Simulation summary

| compound | space group | case | observed | theory | remark | result |
|---|---|---|---|---|---|---|
| tetragonal Cu2InGaTe4 | #121 | biaxially strained by +1.5% in the (001) plane, cell otherwise fixed | Cu2InGaTe4 (alloy, I-42d): band gap = 1.27 eV (film, optical absorption) | r2SCAN0 | - | calculated energy gap 1.5 eV |
| Zr2N2Se | P63/mmc | +0.5% biaxial strain in the (0001) plane | - | AM05 | - | energy difference ΔE with respect to the unstrained lattice 0.687 meV per atom; average in-plane stress (tensile positive) 1.614 GPa |
| rhombohedral PdCu | #166 | - | - | rSCAN | - | near-Fermi-level density of states (DOS, window half-width ≈ 0.4 eV) 1.022 states/eV per atom |
| GaAlN2 | P3m1 | - | - | RPA@r2SCAN | - | E_f -1.1 eV per atom |
| rhombohedral GeSbTe3 | #160 | -0.8% uniaxial strain parallel to [1-100] | - | rVV10 | - | mean atomic volume 32 Å3/atom |
| trigonal Ni2Pt | #164 | - | - | EAM (force field) | - | mean atomic volume 12 Å3/atom |
| orthorhombic CdSnPAs | #24 | +2% isotropic strain within the (100) plane | - | PBEsol | without LO-TO splitting | highest optical phonon frequency at Γ 309 1/cm |
| cubic LaIn2 | #227 | - | - | optB88-vdW | - | near-Fermi-level density of states (DOS, window half-width ≈ 0.2 eV) 0.657 states/eV per atom |